DFT results

Within PBEsol, copper zinc tin sulphide (Ama2) is found to have a formation energy of -0.48 eV per atom. Experiment gives Cu2ZnSnS4 (I-4) a formation enthalpy of -467.6 kJ/mol. Within PBEsol, the magnesium vanadium oxide MgVO$_{3}$ (R-3) (no spin) is found to have an atomic volume of 9.8 Å³/atom. Experimentally, MgVO3 (Cmmm) has a volume of 13.88 Å³/atom (diffraction). the barium calcium oxide BaCa$_{3}$O$_{4}$ (Cmmm) (at 3 GPa) was studied in LDA, where its atomic volume equals 14.6 Å³/atom. 4H-zinc(II) sulfide (P6$_{3}$mc) (+0.5% biaxial strain in the (11-20) plane) was studied in DD-PBE0, where its strong-absorption edge at α = 10 × 10⁴ cm⁻¹ equals 4.579 eV, its optical reflectivity at a wavelength of 589 nm equals 16.62 %, its refractive index at a wavelength of 589 nm equals 2.376, its 589 nm extinction coefficient equals 0.000, its refractive index at a wavelength of 193 nm equals 3.089 and its 193 nm extinction coefficient equals 1.339. Measurements on unstrained ZnS (phase not stated) find a refractive index of 2.37 (bulk value). Within HSE06, the rubidium vanadium bromide RbVBr$_{6}$ (F-43m) (+4.5% uniaxial strain along [001]) is found to have a theoretical smallest direct gap of 1.288 eV. Within rVV10, C$_{4}$H$_{11}$NO$_{2}$Te (Pmn2$_{1}$) is found to have an atomic volume of 9.2 Å³/atom. Within rSCAN, intermetallic TaTiCo$_{2}$ (Pmmm) (P4/mmm order) is found to have a N(E) within ~0.4 eV of E$_{F}$ of 1.336 states/eV per atom. Y2Pt3PdZn2 (P3m1) was studied in PBEsol, where its lowest q = 0 optical phonon frequency ν$_{opt}$ (minus sign if imaginary) equals 60.10 cm-1. intermetallic Ru$_{3}$Ni$_{7}$ (C2/m) (on the lattice of Fe3Ni7) was studied in r2SCAN (remark: doubtful: a control may not isolate what it is meant to, or may not be quite as described), where its N(E) within ~0.2 eV of E$_{F}$ equals 1.514 states/eV per atom. the cadmium calcium oxide Cd$_{3}$CaO$_{4}$ (Cmmm) was studied in MS-B86bl, where its atomic volume equals 13.7 Å³/atom. RbKNaCuF6 (F-43m) was studied in LAK, where its highest spin moment of any atom equals 1.194 Bohr magnetons. Within rev-vdW-DF2, PoBiBr (P3m1) is found to have an atomic volume of 35.8 Å³/atom. Within rVV10, C$_{8}$H$_{7}$NO$_{2}$ (P2$_{1}$) is found to have a theoretical smallest direct gap of 2.414 eV. Within r2SCAN+D3(BJ), carbon ditelluride (Cmce) (at 3 GPa) is found to have an atomic volume of 26.7 Å³/atom. intermetallic Au$_{3}$Ag$_{4}$Cu$_{2}$In$_{3}$ (P3m1) was studied in PBEsol, where its N(E) within ~0.4 eV of E$_{F}$ equals 0.266 states/eV per atom. Within r2SCAN, cubic quadruple perovskite LaMn$_{7}$O$_{12}$ (at 4 GPa) is found to have a N(E) within ~0.4 eV of E$_{F}$ of 0.156 states/eV per atom, a degree of spin polarisation around E$_{F}$ of 99.66 % and a highest spin moment of any atom of 3.896 Bohr magnetons. Measurements on LaMn7O12 (monoclinic quadruple perovskite I2/m, C2/m) at ambient pressure find an ordered moment of 3.86 μB (for Mn, 1.5 K, neutron powder diffraction). Within PBEsol0, antifluorite dipotassium hexachlororhenate (+3% uniaxial strain along [001]) (remark: not the ground state) is found to have a highest spin moment of any atom of 2.595 Bohr magnetons. Experimentally, unstrained K2ReCl6 (Fm-3m) has an ordered moment of 2.6 μB (for Re, 4.2 K). Within r2SCAN, CdPt5Pd2 (I4/mmm) (+5.4% shear strain between [001] and [100]) is found to have an average nearest-neighbor distance of 2.713 Å, a shortest Pd nearest-neighbour distance of 2.684 Å and a distance from Pd to its farthest first-shell neighbor of 2.889 Å. Within SevenNet-l3i5 (machine-learned potential), CaGaAsO (P6$_{3}$mc) (+2.25% shear strain between [0001] and [1-100]) is found to have a strain energy of 0.686 meV atom⁻¹ and a shear stress σ$_{s}$ of 0.508 GPa. the calcium hafnium sulfide Ca$_{6}$HfS$_{8}$ (Fm-3m) (+1.5% uniaxial strain along [111]) was studied in SOGGA11-X, where its theoretical E$_{g}$ equals 5.10 eV. K$_{3}$TaSeTe$_{3}$ (Cm) (Cm order with 44% unlike pairs) was studied in r2SCAN, where its electron effective mass equals 1.00 m0. Within MACE-MPA-0 (machine-learned potential), the lithium strontium copper oxide LiSr$_{2}$CuO$_{4}$ (P4/mmm) is found to have an atomic volume of 13.7 Å³/atom. Within LDA, intermetallic Fe$_{3}$Ni (Immm) is found to have a net magnetization of 2.05 μ_B/atom. Rb$_{2}$InGaAs$_{2}$O (Cm) (at 4 GPa) was studied in PBEsol, where its atomic volume equals 23.0 Å³/atom. Within rev-vdW-DF2, S$_{2}$I (C2/m) is found to have a theoretical density of 3.939 g/cm³, an average nearest-neighbor distance of 2.411 Å, a lattice constant a of 13.53 Å, a unit-cell parameter b of 3.603 Å, a cell length c of 7.142 Å and a ∠(a, c) of the conventional cell of 112.3 degrees. Cd$_{6}$Se$_{5}$Te (P-3m1) was studied in PET-OMAD-S (machine-learned potential), where its incompressibility equals 63 GPa. Within r2SCAN, the tungsten hafnium oxide WHfO$_{4}$ (P4/nbm) (remark: doubtful: it includes the strain energy of another functional's geometry) is found to have a formation energy of -2.67 eV per atom. Al5N3As2 (C2) was studied in MACE-MPA-0+D3(BJ) (machine-learned potential), where its Debye temperature from elastic constants equals 516.3 K. intermetallic AgCu$_{2}$Al$_{4}$ (R-3m) (at 4 GPa) was studied in r2SCAN, where its ΔV/V$_{0}$ equals -3.306 %. Within HSE06, Cd$_{2}$Mg$_{6}$S$_{5}$Te$_{3}$ (P3m1) (+1% biaxial strain in the (0001) plane) is found to have a theoretical smallest direct gap of 1.445 eV, a hole effective mass m$_{h}$* harmonically averaged over directions of 0.385 m0, a strain energy of 1.327 meV atom⁻¹ and an avg. in-plane stress (+ = tension) of 0.835 GPa. Within PBEsol, intermetallic Nb$_{5}$Ir$_{4}$Pd (P4/mmm) (-2% uniaxial strain along [001]) is found to have an atomic volume of 15.5 Å³/atom. RbLiH$_{2}$Br$_{2}$Cl$_{2}$ (C2) (+1.2% uniaxial strain along [010]) was studied in PBEsol, where its theoretical smallest direct gap equals 4.660 eV.